Computed values

orthorhombic bismuth sulphide | vdW-DF3-opt2 | formation energy: -0.4 eV/atom [measured: formation enthalpy = -143.1 kJ/mol (orthorhombic, 298 K)]
2H-WSe2 in P63/mmc | LAK | computed band gap: 1.4 eV [measured: band gap = 1.2 eV (2H, bulk, indirect)]
La5Ge3 in P63/mcm | r²SCAN+D4 | formation energy: -0.8 eV/atom
Heusler Co2TiSn in Fm-3m | PBE0 | volume: 14 Å³/atom [measured: volume = 13.96 Å³/atom (diffraction)]
cotunnite (plumbous chloride) | BEEF-vdW | volume: 29 Å³/atom [measured: volume = 25.91 Å³/atom (diffraction)]
spinel cadmium iron oxide in Fd-3m, #227 | r²SCAN+U | lattice constant a: 8.733 Å [measured: a = 8.69 Å (cF56)]
chalcopyrite zinc germanium diphosphide in I-42d, #122 | revPBE | lattice constant a: 5.539 Å | lattice constant c: 10.909 Å [measured: a = 5.465, c = 10.771 Å (chalcopyrite, 298 K)]
ceria (CeO2) in Fm-3m | PBEsol, harmonic, on the crystal relaxed again in that | highest phonon at Γ with LO-TO splitting: 531 cm⁻¹ [measured: zone-centre LO phonon = 585 cm⁻¹ (fluorite)]
PbBrF (lead bromide fluoride) in P4/nmm, #129 | revTPSS | isotropic shear modulus: 18.6 GPa | isotropic Young's modulus: 48.9 GPa | isotropic Poisson's ratio: 0.312 | elastic constant C11: 75.4 GPa | elastic constant C12: 39.8 GPa | elastic constant C13: 35.3 GPa
orthorhombic lead hafnium oxide in Pbam, #55 | rev-vdW-DF2 | computed least direct gap: 2.66 eV [measured: band gap = 3.4 eV (perovskite, optical measurement)]
Sr3Cr2O8 in R-3m | r²SCAN+D3 | spin moment of Cr: 0.75 μB
Zn2Mo3O8 in P63mc, #186 | r²SCAN+U | lattice constant a: 5.773 Å | lattice constant c: 9.910 Å [measured: a = 5.784, c = 9.9 Å (single crystal, single-crystal X-ray diffraction)]
corundum (aluminum(III) oxide) | HSE06+D3 | isotropic shear modulus: 172 GPa | isotropic Young's modulus: 426 GPa | isotropic Poisson's ratio: 0.235 | elastic constant C11: 519 GPa | elastic constant C12: 171 GPa | elastic constant C13: 129 GPa [measured: shear modulus = 163 GPa (trigonal, polycrystal, 293 K), Young's modulus = 379 GPa (FP alumina fibre), Poisson's ratio = 0.24 (cutting-tool ceramic), C11 = 496 GPa (α, single crystal), C12 = 163.6 GPa (sapphire, single crystal, 298 K, resonance), C13 = 115 GPa (sapphire, 293 K)]
β-NaFeO2-type zinc germanium dinitride | PBE | lattice constant a: 5.510 Å | lattice constant b: 6.494 Å | lattice constant c: 5.249 Å [measured: a = 6.45, b = 5.462, c = 5.193 Å (ordered orthorhombic, wurtzite-derived, powder X-ray diffraction, on the paper's own axes)]
hexagonal lutetium manganite in P63cm, #185 | PBE | bulk modulus: 159 GPa
XA-type Fe2CoSi | vdW-DF3-opt2 | volume: 11 Å³/atom
epsilon-Cu3Sn in Cmcm, #63 | r²SCAN0 | lattice constant a: 5.353 Å | lattice constant b: 48.360 Å | lattice constant c: 4.333 Å [measured: a = 5.519, b = 47.768, c = 4.332 Å (293 K, diffraction, on the paper's own axes)]
YB6 (yttrium hexaboride) in Pm-3m, #221 | BEEF-vdW | elastic constant C33: 455 GPa | elastic constant C44: 31.1 GPa | elastic constant C66: 31.1 GPa
Nb (columbium) | optB86b-vdW | bulk modulus: 179 GPa [measured: bulk modulus = 170 GPa]
SrGa2S4 in Fddd | HSEsol | computed band gap: 3.9 eV [measured: band gap = 4.4 eV (orthorhombic)]
Na2MoO4 in Fd-3m | RPBE | lattice constant a: 9.399 Å [measured: a = 9.109 Å (298 K, time-of-flight neutron powder diffraction)]
tetragonal bismuth(III) oxychloride in P4/nmm, #129 | r²SCAN+rVV10 | formation energy: -1.5 eV/atom [measured: formation enthalpy = -87.3 kcal/mol (298 K)]
Co2Al5 in P63/mmc, #194 | BLYP | formation energy: -0.5 eV/atom [measured: formation enthalpy = -70 kcal/mol (hexagonal)]
NdVO4 in I41/amd | MS2 | volume: 14 Å³/atom [measured: volume = 14.39 Å³/atom (diffraction)]